Computed values

Ca4Al6WO16 [No. 217]
functional: rVV10
formation energy: -3.11 eV per atom

antifluorite rubidium oxide
functional: optB88-vdW
cell volume per atom: 25.7 Å3/atom
experiment: volume 25.52 Å³/atom (diffraction)

monoclinic molybdenum dioxide
functional: optB88-vdW
μ_spin(Mo): 0.00 μB

cubic strontium fluoride
functional: rVV10
elastic tensor component C33: 123 GPa
elastic tensor component C44: 30.9 GPa
elastic tensor component C66: 30.9 GPa
experiment: C44 31.7 GPa

hcp Gd [P63/mmc]
functional: r²SCAN+D4
bulk modulus: 38 GPa
experiment: bulk modulus 38.3 GPa (measurement temperature between 1 and 300 K)

inverse spinel copper ferrite [No. 74]
functional: DFT-r2SCAN
E_coh: 4.91 eV per atom

dinickel phosphide [No. 189]
functional: BEEF-vdW, with its ensemble's spread
formation energy: -0.44 eV per atom
experiment: formation enthalpy -44 kcal/mol (298 K)

tetragonal CeC2 [I4/mmm]
functional: DFT-HSE06
remark: in its own antiferromagnetic order
net magnetic moment μ: 0.00 μB per atom